When titanium gold telluride (Ti6AuTe2) [No. 189] is calculated with LDA (remark: doubtful: the average over energy may be far from the value at the Fermi level itself, and can even change the other way), the N(E) within ~0.2 eV of E_F is 0.868 states/eV per atom.

When Mo4ZnGeC2 [No. 187] is calculated with r2SCAN, the N(E) within ~0.2 eV of E_F is 0.455 states/eV per atom.

When MgSiSb2 [No. 8] is calculated with TPSS, the N(E) within ~0.2 eV of E_F is 0.094 states/eV per atom.

We ran r2SCAN on scandium hafnium tungsten oxide (Sc2HfWO) [No. 123] and found that its N(E) within ~0.2 eV of E_F is 0.517 states/eV per atom.

When the Ta-Mo compound TaMo2 [No. 227] is calculated with HSE06, the N(E) within ~0.2 eV of E_F is 0.622 states/eV per atom, the G_Hill is 67.13 GPa, the polycrystalline Young's modulus (Hill) is 185.3 GPa, the C11 is 317.7 GPa, the C12 is 227.6 GPa and the C44 is 87.70 GPa.

When scandium nickel germanide (Sc2Ni2Ge) [No. 71] (ε_biax = +3% in the (010) plane) is calculated with r2SCAN+rVV10, the N(E) within ~0.2 eV of E_F is 0.646 states/eV per atom, the strain energy E_s is 19.17 meV atom⁻¹ and the mean in-plane stress σ_∥ (positive = tensile) is 6.375 GPa.

We ran r2SCAN+D3(BJ) on 1T-VSe2 [No. 164] (+4.5% [1-100]/[11-20] shear strain) and found that its N(E) within ~0.2 eV of E_F is 0.410 states/eV per atom, its mean magnitude of the group velocity on the Fermi surface is 2.431 10⁵ m/s, its spin polarisation near the Fermi level is 76.02 %, its largest local spin magnetic moment μ_spin is 1.319 μB, its strain energy E_s is 0.967 meV atom⁻¹ and its shear stress τ is 0.852 GPa.

When the Al-Sc-Zr compound AlSc2Zr [No. 123] (fixed MgSc2Zr cell) is calculated with HSE12s+SOC, the N(E) within ~0.2 eV of E_F is 0.738 states/eV per atom and the mean magnitude of the group velocity on the Fermi surface is 3.000 10⁵ m/s.

We ran PBEsol on the W-Ru-Ir compound WRu2Ir [No. 40] and found that its N(E) within ~0.2 eV of E_F is 0.652 states/eV per atom, its G_Hill is 213.1 GPa, its polycrystalline Young's modulus (Hill) is 533.6 GPa, its Voigt-Reuss-Hill Poisson ratio ν_VRH is 0.252, its longitudinal sound speed in the polycrystalline material is 6.122 km/s and its shear sound speed (polycrystalline) is 3.523 km/s.

We ran SCAN on the Ni-Pt-Mn compound Ni2PtMn [No. 123] and found that its N(E) within ~0.2 eV of E_F is 0.496 states/eV per atom, its mean magnitude of the group velocity on the Fermi surface is 4.717 10⁵ m/s, its spin polarisation near the Fermi level is -10.12 % and its largest local spin magnetic moment μ_spin is 3.764 μB.

When the Pd-Au-Ag-In compound PdAu2AgIn [No. 156] is calculated with PBEsol+SOC, the N(E) within ~0.2 eV of E_F is 0.359 states/eV per atom.

We ran LDA on the Nb-Cu-Al compound NbCu2Al [No. 194] and found that its N(E) within ~0.2 eV of E_F is 0.324 states/eV per atom.

We ran r2SCAN on D03 Fe3Si (uniaxial [001] strain of -0.8%) and found that its N(E) within ~0.2 eV of E_F is 0.721 states/eV per atom, its mean magnitude of the group velocity on the Fermi surface is 4.058 10⁵ m/s, its spin polarisation near the Fermi level is -43.16 %, its largest local spin magnetic moment μ_spin is 2.659 μB, its strain energy E_s is 0.041 meV atom⁻¹ and its uniaxial stress (tension positive) is -0.240 GPa. In experiments on unstrained Fe3Si (Fm-3m), the ordered moment is 2.4 μB (for Fe).

When calcium rhodium gallium silicide (CaRh2GaSi) [No. 107] is calculated with HSE06, the N(E) within ~0.2 eV of E_F is 0.318 states/eV per atom, the G_Hill is 59.65 GPa, the polycrystalline Young's modulus (Hill) is 151.4 GPa, the C11 is 194.4 GPa, the C12 is 88.24 GPa and the C13 is 70.05 GPa.

We ran r2SCAN on AsGa3N4 [No. 160] and found that its N(E) within ~0.2 eV of E_F is 0.476 states/eV per atom.

We ran HSE06 on the Zr-Ag-Al compound ZrAgAl [No. 187] and found that its N(E) within ~0.2 eV of E_F is 0.454 states/eV per atom, its mean magnitude of the group velocity on the Fermi surface is 4.921 10⁵ m/s, its G_Hill is 64.05 GPa, its polycrystalline Young's modulus (Hill) is 161.9 GPa, its C11 is 209.2 GPa and its C12 is 67.42 GPa.